First-principles data

Q: What does r²SCAN give for Tl2Ba2O3 (R-3m)?
A: The V/N is 22 Å³ per atom.

Task: estimate the HSE06 result for TlPt2S3 (P-3m1, no. 164).
Answer: calculated direct gap Eg^dir 1.76 eV, crystallographic density Dx 8.33 g/cc and energy relative to competing phases -37 meV/atom

Task: estimate the r²SCAN result for RbKWO4 (Cmcm) (remark: without LO-TO splitting).
Answer: highest Γ-point phonon frequency 944 cm⁻¹

Q: What does PBEsol give for MgTiO(PO4)F (P212121)?
A: The crystallographic density Dx is 3.48 g/cc.

Task: estimate the r²SCAN result for AlRhO3 (R-3).
Answer: crystallographic density Dx 6.14 g/cc, energy relative to competing phases 103 meV/atom and energy of cohesion 5.53 eV per atom

Q: What does r²SCAN+rVV10 give for Li2SiS3 (Cmc21, no. 36)?
A: The dh is 1.2 pC/N, the algebraically smallest principal piezoelectric strain constant under a polar-axis field is -5.0 pC/N, the max. piezoelectric shear coefficient d_shear is 9.7 pC/N and the largest squared coupling factor of the thickness-shear mode is 3.2 %.

Q: What does r²SCAN give for NaScRuH6 (F-43m)?
A: The V/N is 8 Å³ per atom.

Q: What does PBEsol give for cubic yttrium hydride oxide (F-43m, no. 216)?
A: The thermal pressure coefficient at 300 K (PBEsol) is 3.34 MPa/K and the absolute value of the average CLTE at 300 K, calculated with PBEsol is 8.7 ppm/K.

Task: estimate the r²SCAN+rVV10 result for Sr2Hg (I4/mmm, no. 139).
Answer: V/N 38 Å³ per atom

Task: estimate the r²SCAN result for ScZr3In2N2 (P3m1, no. 156).
Answer: crystallographic density Dx 6.88 g/cc, energy relative to competing phases 7 meV/atom, energy of cohesion 5.70 eV per atom and electronic DOS g(EF) 0.40 per eV per atom

Q: What does r²SCAN give for ilmenite-type NaNbO3 (R-3)?
A: The net magnetization is 0.0 Bohr magnetons per atom.

Task: estimate the r²SCAN result for Mg9Se8I2 (P-3m1, no. 164).
Answer: ion-clamped dielectric constant 5.43

Task: estimate the r²SCAN+rVV10 result for NaNbS2 (R3m, no. 160).
Answer: CBM effective mass 0.64 m₀

Task: estimate the r²SCAN result for heazlewoodite-type trinickel diselenide.
Answer: electrical resistivity due to phonon scattering at 300 K along the least resistive direction 16.15 μΩ·cm

Task: estimate the optB86b-vdW result for Bi2CdTe4 (R-3m).
Answer: net magnetization 0.0 Bohr magnetons per atom

Task: estimate the HSE06+D3 result for Zn2H3(BF4) (Cm, no. 8).
Answer: net magnetization 0.0 Bohr magnetons per atom

Task: estimate the HSE06 result for Hg2GeSe4 (Pc, no. 7).
Answer: calculated band gap Eg 1.2 eV
In the lab, Hg2GeSe4 (I-4) shows a band gap of 1.17 eV (powder, UV-vis diffuse reflectance).

Q: What does an independent-particle absorption spectrum (r²SCAN+rVV10, shifted to HSE06's gap) give for Sr(N3)Cl (P21/m, no. 11) (gap: HSE06, wavelength: 589, thickness: 500)?
A: The Abbe number is 31.7.

Task: estimate the r²SCAN result for scheelite strontium tungstate.
Answer: ΔEf -2.9 eV per atom
Measurements on it find a formation enthalpy of -398.3 kcal/mol, or -2.879 eV/atom (298 K).

Q: What does r²SCAN+rVV10 give for Rb2SCl6 (Fm-3m, no. 225)?
A: The crystallographic density Dx is 2.94 g/cc and the energy of cohesion is 2.68 eV per atom.

Task: estimate the r²SCAN+rVV10 result for Rb2CrCl6 (I4/mmm).
Answer: crystallographic density Dx 3.12 g/cc, energy relative to competing phases 28 meV/atom and energy of cohesion 3.27 eV per atom

Task: estimate the r²SCAN result for CsCl-type LaCd (Pm-3m, no. 221).
Answer: V/N 30 Å³ per atom
Measurements on it find a volume of 29.89 Å³/atom (diffraction).

Task: estimate the r²SCAN result for Mn2AlH (I-4m2, no. 119).
Answer: V/N 11 Å³ per atom

Q: What does r²SCAN give for bismuth tantalate (P2/c, no. 13)?
A: The net magnetization is 0.0 Bohr magnetons per atom.